Calculated properties

Within GGA-PBEsol, Ga2TeSe (R-3m) (under biaxial strain of +2% in the (11-20) plane) is found to have an electronic density of states near the Fermi level (within about 0.2 eV) of 0.418 states/eV per atom, an energy relative to the unstrained structure of 5.573 meV atom⁻¹ and an average of the two in-plane principal stresses (tension taken as positive) of 2.018 GPa.
Within GGA-PBE, intermetallic TaCu (P-6m2) is found to have a min. optical phonon freq. at Γ (imag. as negative) of 107.6 1/cm.
Within GGA-PBE, intermetallic HfZrNi2Sn2 (R3m) (under biaxial strain of +1.5% in the (11-20) plane) is found to have a calculated lowest direct bandgap of 0.796 eV.
the strontium aluminum bismuth oxide Sr2AlBiO6 (Fm-3m) (6 GPa) was studied in r²SCAN, where its average volume per atom equals 12.1 Å^3/atom.
In experiments on Ge3N4 (phase not stated), the formation enthalpy is -15.1 kcal/mol (298 K). phenacite-type Ge3N4 was studied in PBEsol+D3(BJ) (remark: doubtful: it includes the strain energy of another functional's geometry), where its formation energy per atom equals -0.25 eV/atom.
Within GGA-PBEsol, the scandium aluminum nitride ScAlN2 (P3m1) (5 GPa) (remark: without LO-TO splitting) is found to have a highest phonon wavenumber at q = 0 (without LO–TO splitting) of 669 1/cm.
Within PET-OMat-S (machine-learned potential), the magnesium zinc phosphide Mg2ZnP2 (I4/mmm) is found to have an average volume per atom of 21.3 Å^3/atom.
intermetallic Ti2MnOs (Fm-3m) was studied in SevenNet-0 (machine-learned potential) (remark: without LO-TO splitting), where its highest phonon wavenumber at q = 0 (without LO–TO splitting) equals 238 1/cm.
Within PET-MAD-S 1.6 (machine-learned potential), GeSi9 (Cm) (+2% [010] uniaxial strain) is found to have an average volume per atom of 20.6 Å^3/atom.
Within GGA-PBE, SbBO3 (P21/m) is found to have an average volume per atom of 14.7 Å^3/atom.
the strontium silver arsenide SrAgAs (P63/mmc) (+2.4% [1-100] uniaxial strain) was studied in LDA, where its mean ε_trans equals -0.705 %.
intermetallic NbNiCo2 (P4/mmm) (using the NbRhCo2 cell parameters) was studied in LDA (VWN), where its electronic density of states near the Fermi level (within about 0.2 eV) equals 0.803 states/eV per atom, its mean Fermi velocity ⟨v_F⟩ equals 2.139 10⁵ m/s, its spin polarisation near the Fermi level equals -52.49 % and its maximum atom-resolved spin moment equals 0.391 μB.
As measured, unstrained YNbO4 (C2/c) has a density of 5.52 g/cm³. the yttrium niobium oxide YNbO4 (P2/c) (under biaxial strain of +2% in the (010) plane) was studied in GGA-PBEsol, where its unit cell dimension a equals 5.192 Å, its length of lattice vector b equals 5.297 Å, its lattice constant c equals 5.386 Å, its theoretical density equals 5.543 g/cm3, its ⟨d_NN⟩ equals 1.977 Å and its shortest Y–neighbor distance in the first coordination shell equals 2.324 Å.
Within GGA-PBEsol, the gallium indium arsenide GaIn2As3 (Cmcm) (2 GPa) is found to have a distance from indium to the furthest atom in its first coordination sphere of 2.811 Å and a volume change of -3.451 %.
Sc2InAl3Cu3O12 (Cm) was studied in SevenNet-0 (machine-learned potential), where its G_H equals 36.05 GPa, its Young's modulus (Voigt–Reuss–Hill average) equals 100.6 GPa, its Poisson's ratio from the Hill-averaged bulk and shear moduli equals 0.396, its longitudinal wave velocity of the polycrystalline aggregate equals 6.655 km s⁻¹, its polycrystalline transverse sound velocity equals 2.765 km s⁻¹ and its Debye characteristic temperature from elastic data equals 416.2 K.
Within GFN1-xTB (tight binding), HfTi5C3N3 (Cm) is found to have an average volume per atom of 9.8 Å^3/atom.
Within r²SCAN, LaInV2O8 (I-4m2) (remark: doubtful) is found to have a directionally averaged hole effective mass (harmonic mean) of 1.721 m_e.
Mg2SSe (P-4m2) was studied in GGA-PBE, where its theoretical density equals 2.662 g/cm3, its ⟨d_NN⟩ equals 2.517 Å, its unit cell dimension a equals 4.136 Å, its lattice constant c equals 11.64 Å and its average Mg-site bond length (4 nearest neighbors) equals 2.530 Å.
W3VS2Se6 (P3m1) was studied in PBE+D3(BJ), where its electronic density of states near the Fermi level (within about 0.4 eV) equals 0.144 states/eV per atom, its spin polarisation near the Fermi level equals -16.71 % and its maximum atom-resolved spin moment equals 0.797 μB.
Within SevenNet-l3i5 (machine-learned potential), intermetallic TiNb3Ru4 (Cmmm) is found to have a min. optical phonon freq. at Γ (imag. as negative) of -44.77 1/cm.
Within optB88-vdW, Al2AsSb (P3m1) is found to have a min. optical phonon freq. at Γ (imag. as negative) of 55.35 1/cm.
Within r²SCAN, Ti2GeSi3 (P2/c) (under biaxial strain of +1% in the (001) plane) is found to have a unit cell dimension a of 4.886 Å, a length of lattice vector b of 8.410 Å, a lattice constant c of 4.932 Å, a theoretical density of 4.762 g/cm3, a ⟨d_NN⟩ of 2.556 Å and a shortest Ti–neighbor distance in the first coordination shell of 2.564 Å.
2H-TaS2 (P63/mmc) was studied in r²SCAN+D3(BJ), where its electronic density of states near the Fermi level (within about 0.2 eV) equals 0.727 states/eV per atom.
Within GGA-PBEsol, Bi3Se4Br (C2/m) (+0.8% [010] uniaxial strain) is found to have a distance from selenium to the furthest atom in its first coordination sphere of 2.843 Å and a mean ε_trans of -0.238 %.
TaO2Cl (P4/mmm) was studied in r²SCAN, where its formation energy per atom equals -2.47 eV/atom.
In the lab, InSb (F-43m) shows a microindentation hardness of 225 kgf/mm², a longitudinal speed of sound of 3.8 km/s and a transverse speed of sound of 1.91 km/s (293 K). In the lab, InSb (sphalerite, F-43m) shows a Poisson's ratio of 0.27. In the lab, InSb (zincblende, F-43m) shows a Debye temperature of 200 K (from elastic constants). wurtzite InSb was studied in PET-OMat-S (machine-learned potential), where its elastic tensor component C44 equals 16.31 GPa, its Poisson's ratio from the Hill-averaged bulk and shear moduli equals 0.293, its estimated Vickers hardness (empirical correlation) equals 2.907 GPa, its longitudinal wave velocity of the polycrystalline aggregate equals 3.494 km s⁻¹, its polycrystalline transverse sound velocity equals 1.892 km s⁻¹ and its Debye characteristic temperature from elastic data equals 189.4 K.
hexagonal BN (+0.5% [1-100] uniaxial strain) was studied in LDA, where its energy relative to the unstrained structure equals 0.592 meV atom⁻¹ and its σ_uniaxial (tensile > 0) equals 4.446 GPa.
Within GLLB-SC, the barium strontium hafnium oxide BaSrHf2O6 (P4/mmm) is found to have a m_e* of 0.56 m_e.
Experiment gives unstrained SiC (R3m) a volume of 10.33 Å³/atom (diffraction). 4H-SiC (under biaxial strain of -4.5% in the (0001) plane) was studied in PET-OMat-S (machine-learned potential), where its average volume per atom equals 9.7 Å^3/atom.
A two-dimensional crystal of ScSbSe3 was studied in GGA-PBE, where its directionally averaged hole effective mass (harmonic mean) equals 0.385 m_e.
Within MACE-MPA-0 (machine-learned potential), a two-dimensional crystal of indium sulfide InS is found to have an in-plane ⟨Y_2D⟩ of 58.99 N/m.
In the lab, SnO2 (P42/mnm) shows a volume of 11.91 Å³/atom (diffraction). cassiterite (SnO2) was studied in LDA, where its average volume per atom equals 11.9 Å^3/atom.